PBEsol gives SrPbSn2O6 (space group P4/nbm) a ΔEf of -1.92 eV/atom.

PET-OMAD-S+D3(BJ) (machine-learned potential) predicts that Hg2PbSiP4 (space group I-4) has a ΔEf of 0.11 eV/atom.

PBEsol gives Zr6NiIn2 (space group P-62m) a ΔEf of -0.30 eV/atom.

AM05 gives InBi2S4 (space group Pbam) (remark: doubtful: it includes the strain energy of another functional's geometry) a ΔEf of -0.34 eV/atom.

RPA@r2SCAN predicts that AgAlO2 (space group R3m) (remark: doubtful: it includes the strain energy of another functional's geometry) has a ΔEf of -1.76 eV/atom.

PBEsol predicts that CdIn4Se7 (space group C2/c) has a ΔEf of -0.44 eV/atom.

r2SCAN gives Hg3Zn2Se5 (space group R3m) a ΔEf of -0.45 eV/atom.

r2SCAN predicts that Fe13Ni (space group Amm2) (remark: doubtful: it relaxed to a cell whose proportions differ from the given one's by over 8%) has a ΔEf of 0.10 eV/atom.

SevenNet-0 (machine-learned potential) gives NaAu3HfTe4 (space group P-43m) a ΔEf of -0.50 eV/atom.

PBEsol gives BaMnAlIn2 (space group P4/mmm) a ΔEf of -0.15 eV/atom.

PET-OMat-S (machine-learned potential) predicts that Os4Pd5 (space group I4/mmm) has a ΔEf of 0.17 eV/atom.

PBEsol predicts that BeHgZn3Se5 (space group C2) (ordered C2 structure with 50% unlike-atom pairs) (remark: doubtful: it relaxed to a cell whose proportions differ from the given one's by over 8%) has a ΔEf of -0.58 eV/atom.

PBEsol predicts that Ba2UMnO6 (space group Fm-3m) has a ΔEf of -2.88 eV/atom.

rSCAN predicts that HfCuSn (space group Pnma) (remark: doubtful: it includes the strain energy of another functional's geometry) has a ΔEf of -0.28 eV/atom.

OFR2 predicts that MoSn4S8Se2 (space group P3m1) (remark: doubtful: it includes the strain energy of another functional's geometry) has a ΔEf of -0.47 eV/atom.

MACE-MPA-0 (machine-learned potential) gives HfCo2Ni2In3 (space group P-4m2) a ΔEf of -0.15 eV/atom.

PET-OMAD-S (machine-learned potential) gives Al2Ga5N4As3 (space group Imm2) (remark: doubtful: it includes the strain energy of another functional's geometry) a ΔEf of -0.33 eV/atom.

PET-MAD-S 1.6 (machine-learned potential) gives In8NAs7 (space group R3) a ΔEf of -0.18 eV/atom.

HSE06 gives MoAlGe (space group I4mm) a ΔEf of -0.20 eV/atom.

MACE-MPA-0 (machine-learned potential) predicts that Ag4IrPtNi2Al8 (space group Fmm2) has a ΔEf of -0.40 eV/atom.

LDA gives C4H24Cl2N8NiO8Te4 (space group P-1) (remark: doubtful: it includes the strain energy of another functional's geometry) a ΔEf of -0.40 eV/atom.

LDA predicts that WCu2Zn (space group P4/mmm) has a ΔEf of 0.11 eV/atom.

SevenNet-0 (machine-learned potential) gives CaCoNiSi2 (space group I-4) a ΔEf of -0.65 eV/atom.

MS-PBEl gives triuranium silicide (space group I4/mmm) (C2/m starting geometry) a ΔEf of -0.16 eV/atom. Measurements on U3Si (I4/mcm) find a formation enthalpy of -100 kJ/mol (fluorine bomb calorimetry).

rMS-RPBEl predicts that Ti2Nb3MoC4 (space group P3m1) has a ΔEf of -0.37 eV/atom.

rVV10 gives Hf2TaTe6 (space group C2/m) a ΔEf of -0.56 eV/atom.

HSE06 gives Zr2WGe2 (space group P4/mbm) a ΔEf of -0.69 eV/atom.

vdW-DF-cx predicts that AgCuO2 (space group P21/c) has a ΔEf of -0.53 eV/atom.

PET-OMat-S (machine-learned potential) gives TaIr3 (space group Pmmn) a ΔEf of -0.59 eV/atom.

r2SCAN predicts that PtGe7SeTe7 (space group Cm) has a ΔEf of -0.03 eV/atom.

r2SCAN gives U2Cu4P5 (space group I4/mmm) (remark: doubtful) a ΔEf of -0.62 eV/atom.

MACE-MPA-0 (machine-learned potential) gives ZrWCoSi2 (space group I-4m2) a ΔEf of -0.38 eV/atom.